DFT results

Within HSE, ordered Cd0.5Zn0.5SnSb2 [I-4] is found to have a calculated band gap of 0.36 eV. Nb3VSe8 [R-3m] was studied in r²SCAN+rVV10, where its nearest neighbours (V–Se) equals 2.55 Å and its nearest neighbours (Nb–Se) equals 2.59 Å. Within r²SCAN, YPd2Sn [Fm-3m] is found to have a shear modulus of 20.9 GPa, a Young's modulus of 59.3 GPa, a Poisson ratio of 0.42, a density of 9.07 g/cm³, a hydrostatic bulk modulus of 118 GPa and a universal anisotropy index of 0.06. Within r²SCAN, NpB4 [P4/mbm] is found to have a states at Fermi level with spin-orbit coupling of 0.23 per eV per atom. Within r²SCAN+U, Mn2Ti3Sb(PO4)6 [R3] is found to have a field gradient Vzz (Sb) of -3.87 ×10²¹ V/m², a field gradient's asymmetry (Sb) of 0.00, a quadrupole coupling size (Sb) of 50.8 MHz and a highest NQR line (Sb) of 15.2 MHz. Sr2AuSi3 [Fmmm] was studied in r²SCAN, where its bulk modulus equals 70 GPa. Within r²SCAN+U, Na3CoCr3O8 [R-3m] is found to have an electron mass (in the ab plane) of 1.7 m_e and an electron mass (along c) of 3.5 m_e. Within r²SCAN, KTl [P63/mmc] is found to have a permittivity at 633 nm (ε1) of -7.6 and a permittivity at 633 nm (ε2) of 13. Cr4CP2 [P-62m] was studied in r²SCAN, where its nearest neighbours (Cr–C) equals 1.97 Å and its nearest neighbours (Cr–P) equals 2.36 Å. CeMn2I8 [C2/m] was studied in HSE, where its calculated least direct gap equals 1.62 eV and its calculated band gap with spin-orbit coupling equals 1.46 eV. Within HSE, Na3Tc2O6 [C2/m] is found to have a calculated band gap of 0.69 eV. Within r²SCAN, SrCu9Si4 [I4/mcm] is found to have a volume of 13.5 Å³ per atom. In the lab, it shows a volume of 13.78 Å³/atom (diffraction). Ca2PdCu3Sb4 [P-4m2] was studied in r²SCAN, where its resistivity times mean free path along worst axis equals 27.0 ×10⁻¹⁶ Ω m². Within r²SCAN+rVV10, Y4GeBiTe2 [P2/m] is found to have a bulk modulus of 65 GPa. Within r²SCAN, Li2EuGeSe2S2 [C2] is found to have an electron effective mass of 0.48 electron masses. Within r²SCAN, IrAgZn4 [C2/m] is found to have a states at the Fermi level of 0.29 per eV per atom.